Q: What does DFT (r2SCAN) give for Ti (space group P6/mmm, #191)?
A: The ZPE-induced relative change in equilibrium volume is 0.46 % of volume, the 300 K volume is 17.33 A^3/atom, the theoretical density at a temperature of 300 K is 4.59 g/cc, the static bulk modulus B_0 is 88 GPa, the volumetric elastic modulus at 0 K is 89 GPa and the volumetric elastic modulus at 300 K is 88 GPa.
Measurements on it find a bulk modulus of 111 GPa (polycrystal, resonant ultrasound). Measurements on Ti (P63/mmc) find a volume of 17.66 Å³/atom (diffraction). Measurements on Ti (α (hcp), P63/mmc) find a density of 4.54 g/cm³ (293 K).

Task: estimate the DFT (r2SCAN) result for Co3Pt5 (space group P4/mmm, #123).
Answer: ZPE-induced relative change in equilibrium volume 0.36 % of volume, 300 K volume 14.00 A^3/atom, theoretical density at a temperature of 300 K 17.08 g/cc, static bulk modulus B_0 234 GPa, volumetric elastic modulus at 0 K 230 GPa and volumetric elastic modulus at 300 K 222 GPa